Simulation summary

CaSn2S3 (P-3m1); r2SCANh+SOC; calculated Eg (direct): 0.996 eV; median energy of optical transitions: 4.031 eV
triclinic C9H5N (P-1), external pressure of 4 GPa; HSE06+D3(BJ); calculated Eg (direct): 3.705 eV
monoclinic La2NTeF (C2/m), fixed La2NSeF cell; HSE06 hybrid DFT; calculated Eg (direct): 2.542 eV
triclinic C6H6N4O2 (P-1), under biaxial strain of +3% in the (001) plane, other dimensions fixed; DFT-LDA; calculated Eg (direct): 2.414 eV
triclinic CF5NS2 (P-1), external pressure of 1.5 GPa; sX-LDA; calculated Eg (direct): 4.353 eV
Ge3Si3N8 (C2); GGA-PBEsol; calculated Eg (direct): 3.049 eV
CdAlNO (Pmc21), on the lattice of ZnAlNO; HSE06 hybrid DFT; calculated Eg (direct): 3.358 eV; hole effective mass (harmonic mean over directions): 0.924 mₑ
trigonal Sc2O2Se (P-3m1); EV93; calculated Eg (direct): 2.395 eV
C7H8Te (P21), on the lattice of C7H8Se; r2SCAN+D3(BJ); calculated Eg (direct): 2.762 eV
tetragonal Mg2CuGaSe4 (I-4), external pressure of 6 GPa; HSE06 hybrid DFT; calculated Eg (direct): 2.645 eV; median energy of optical transitions: 7.077 eV
breathing pyrochlore CuInCr4Se8, AFM ↑↑↓↓; DFT-LDA; calculated Eg (direct): 0.269 eV
C30H20 (P-1), at 2 GPa; non-SCC DFTB+LJ (tight binding); calculated Eg (direct): 1.847 eV
NaAgTa2N4 (P1), at 2 GPa; SCAN; calculated Eg (direct): 2.200 eV
orthorhombic Ba4AsI5 (Immm); GGA-PBEsol; calculated Eg (direct): 1.402 eV
AlBN2 (Pmm2); HSE06 hybrid DFT; calculated Eg (direct): 4.273 eV
tetragonal LiBiOSe (P4/nmm); MGGAC; calculated Eg (direct): 2.171 eV
K2NiF4-type Sr2SnO4 (I4/mmm), external pressure of 3 GPa; WC; calculated Eg (direct): 3.422 eV [expt.: Sr2SnO4 (Cmce) at ambient pressure: optical gap = 4.6 eV (roughly, at an unstated temperature, by optical absorption)]
monoclinic Cd2Hg4S3Se3 (Cm); r2SCAN meta-GGA (remark: doubtful: the gap is so narrow that the bands may be crossed or inverted); calculated Eg (direct): 0.041 eV
orthorhombic SO2 (Aea2); r2SCAN+D3(BJ); calculated Eg (direct): 3.611 eV
tetragonal Sr2ZrSnO6 (P4/mmm); DD-PBE0; calculated Eg (direct): 5.304 eV; median energy of optical transitions: 11.02 eV
BeZn3S3Se (Cm); r2SCAN meta-GGA; calculated Eg (direct): 2.937 eV
monoclinic HfZrPtS6 (Cm); r2SCAN meta-GGA; calculated Eg (direct): 1.470 eV
rhombohedral Cd2ScBiO6 (R3); HSE06 hybrid DFT; calculated Eg (direct): 2.710 eV
In7Te10 (R32), +1.5% biaxial strain in the (0001) plane; r2SCANh; calculated Eg (direct): 1.851 eV
rhombohedral Mg2Cd5S7 (R3m); HSE06 hybrid DFT; calculated Eg (direct): 2.511 eV
orthorhombic MgHgZnTe3 (Imm2), +1.8% [010]/[001] shear strain; HSE06 hybrid DFT; calculated Eg (direct): 1.479 eV; hole effective mass (harmonic mean over directions): 0.265 mₑ; elastic strain energy: 0.747 meV/atom; shearing stress: 0.405 GPa
monoclinic HfSn2PtS8 (P2/m); HSE06+D3(BJ); calculated Eg (direct): 1.822 eV
Pb3ZnS3Se (R3m); HSE06 hybrid DFT; calculated Eg (direct): 0.910 eV
orthorhombic YOCl (Pmmn); HSE06+D3; calculated Eg (direct): 6.609 eV; hole effective mass (harmonic mean over directions): 1.759 mₑ
RbLiWO4 (P63), on the lattice of RbLiCrO4; r2SCAN meta-GGA; calculated Eg (direct): 5.494 eV
orthorhombic Pb3CdSe4 (Amm2), external pressure of 3 GPa; HSE06 hybrid DFT; calculated Eg (direct): 1.093 eV; median energy of optical transitions: 3.280 eV
C10H18Br2N4S2Sn (P-1), at 1.5 GPa; r2SCAN+D3(BJ)-ATM; calculated Eg (direct): 3.789 eV